Calculated properties

We ran DD-r2SCANH on Li2BaTiO4 (space group I-42m, tetragonal) and found that its computed direct band gap is 7.664 eV.
We ran HSE06 hybrid DFT on Li2Mg2SbAs (space group P4mm, tetragonal) and found that its computed direct band gap is 1.310 eV.
When InMgF3 (space group Pm-3m) is calculated with evGW@r2SCAN, the computed direct band gap is 5.840 eV.
When magnesium silicon nitride (space group I-42d, tetragonal) (on the lattice of CdSiN2) is calculated with r2SCAN50, the computed direct band gap is 7.731 eV. Measurements on MgSiN2 (Pna21) find a smallest direct gap of 6.35 eV (film, optical transmittance).